Computed values

| Compound | Space group | Case | Method | Remark | Result | measured |
|---|---|---|---|---|---|---|
| cubic cadmium gallium sulfide | #227 | - | mBJ | - | computed minimum direct energy gap 2.925 eV | CdGa2S4 (thiogallate, I-4): smallest direct gap = 3.25 eV (300 K, forbidden transition, optical) |
| monoclinic Al3P2As | #8 | constrained to the Ga3P2As lattice | DFT-r2SCAN | - | computed minimum direct energy gap 2.354 eV | - |
| CdZnO2 | P3m1 | - | DFT (LDA) | doubtful: it includes the strain energy of another functional's geometry | E_form -1.41 eV per atom | - |
| tetragonal lead(II) titanate | - | - | DFT-PBEsol | doubtful | unit-cell edge length c 4.189 Å; mean distance between the lead site and the 12 closest atoms 2.843 Å | a = 3.895, c = 4.171 Å (90 K, diffraction) |
| Hg2MgTe3 | P3m1 | - | AM05 | doubtful: the k-mesh, or the interpolation on it, may be too coarse | c44 9.47 GPa; Poisson's ratio (Voigt–Reuss–Hill average) 0.355; longitudinal acoustic velocity (polycrystalline average) 2.920 km s⁻¹; polycrystalline shear wave velocity 1.384 km s⁻¹; Debye temperature from elastic constants 141.1 K | - |
| InScSe3 | - | two-dimensional crystal | DFT (LDA) | - | work function Φ 6.32 eV | - |
| trigonal InSc2N3 | #164 | at a pressure of 3 GPa | DFT-PBE | - | hole effective mass (harmonic mean over directions) 0.408 m₀ | - |
| orthorhombic Cu2AgCo | #25 | -1.6% uniaxial deformation along [001] | EAM (force field) | - | cell volume per atom 13.3 Å^3/atom | - |
| L21 InMnNi2 | - | - | DFT-PBEsol | - | lattice parameter a 5.959 Å; crystallographic density Dx 9.013 g/cm³; average nearest-neighbor distance 2.580 Å | a = 6.071 Å (L2_1, X-ray diffraction) |
| rhombohedral CdMgS2 | #166 | biaxially strained by -1.5% in the (0001) plane | DFT (LDA) | - | cell volume per atom 18.0 Å^3/atom | - |
| trigonal Al6PAs2Sb3 | #156 | biaxially strained by +1.5% in the (0001) plane | DFT (LDA) | - | me* 0.23 m₀ | - |
| triclinic V4Ba5LiO15 | #1 | - | DFT-r2SCAN | - | max. atomic spin moment ms 0.950 μ_B | - |
| orthorhombic Hf2Sr2SiCl5 | #71 | biaxially strained by -0.5% in the (010) plane | DFT-PBEsol | - | longest Si bond length in the first coordination shell 2.533 Å; perpendicular strain ε⊥ along the (010) normal 0.350 % | - |
| hexagonal tantalum(IV) carbide | #194 | relaxed from the NiAs structure type | DFT (LDA) | - | DOS within ~0.2 eV of EF 0.421 states/eV per atom; Fermi-surface average of vF 4.677 10⁵ m/s; G_VRH 186.7 GPa; modulus of elasticity (Hill average) 471.0 GPa; energy per atom referenced to the P-62m structure -161.2 meV per atom | TaC (B1, Fm-3m): shear modulus = 220 GPa (300 K); TaC (Fm-3m): Young's modulus = 487 GPa (nanoindentation) |
| cubic Al4ZnMgO8 | #216 | +1.5% (111) biaxial strain, out-of-plane dimension fixed | HSE06@PBE | - | computed minimum direct energy gap 6.024 eV | - |
| trigonal AlScN2 | #156 | - | PET-MAD-S 1.6 (machine-learned potential) | - | cell volume per atom 12.4 Å^3/atom | - |
| monoclinic Sn3SiGe4 | #8 | - | GFN1-xTB (tight binding) | - | cell volume per atom 26.9 Å^3/atom | - |
| rhombohedral AlInO3 | #155 | biaxially strained by +0.5% in the (0001) plane | MACE-MPA-0 (machine-learned potential) | - | cell volume per atom 10.9 Å^3/atom | - |
| monoclinic Zn2GeSiN4 | #7 | +2% uniaxial deformation along [001] | DFT-PBEsol | - | me* 0.25 m₀ | - |
| tetragonal Ni2HfSi2 | #139 | -1% uniaxial deformation along [001] | DFT-r2SCAN | - | DOS within ~0.2 eV of EF 0.467 states/eV per atom | - |
| trigonal AuCu2Ag | #156 | - | DFT-r2SCAN | - | computed band gap 0.00 eV | - |
| hcp Mg | P63/mmc | at 4 GPa | MACE-MPA-0 (machine-learned potential) | - | lowest ω_opt(Γ) (< 0 if imaginary) 133.3 cm^-1 | - |
| SnPbO2 | - | two-dimensional crystal, strained +0.8% along both in-plane axes | DFT (LDA) | - | electron affinity (EA) 2.57 eV | - |
| tetragonal Ru2LaKO6 | #121 | biaxially strained by -1.5% in the (001) plane | DFT-r2SCAN | - | DOS within ~0.2 eV of EF 0.260 states/eV per atom; spin polarisation near the Fermi level -89.50 %; max. atomic spin moment ms 1.402 μ_B; ΔE vs. the undeformed cell 6.318 meV per atom; half-trace of the in-plane stress tensor (compression negative) -5.295 GPa | - |
| tetragonal Zn3SeTe2 | #139 | - | DFT-PBEsol | - | DOS within ~0.2 eV of EF 0.406 states/eV per atom | - |
| monoclinic ZnCd2MgS4 | #6 | biaxially strained by +1.2% in the (001) plane | HSE06@PBE | - | computed minimum direct energy gap 2.655 eV | - |
| orthorhombic MoWNbSi6 | #42 | biaxially strained by +1.6% in the (001) plane | DFT-PBEsol | - | DOS within ~0.2 eV of EF 0.302 states/eV per atom; ΔE vs. the undeformed cell 11.10 meV per atom; half-trace of the in-plane stress tensor (compression negative) 7.936 GPa | - |
| tetragonal SnGeSi2N4 | #82 | - | DFT-r2SCAN | - | DOS within ~0.2 eV of EF 0.107 states/eV per atom | - |
| rhombohedral Ga2InAlS6 | #146 | biaxially strained by +2.4% in the (0001) plane | DFT-PBEsol | - | perpendicular strain ε⊥ along the (0001) normal -1.796 % | - |
| hexagonal GeSi3 | #187 | - | TASK | - | computed band gap 0.84 eV | - |
| monoclinic CoLiF4 | #14 | magnetic ordering: ferromagnetic | DFT-PBE | - | E_form -2.16 eV per atom | - |
| C15 Zn2Zr | - | - | r2SCAN+SOC | - | cell volume per atom 16.5 Å^3/atom | volume = 16.86 Å³/atom (diffraction) |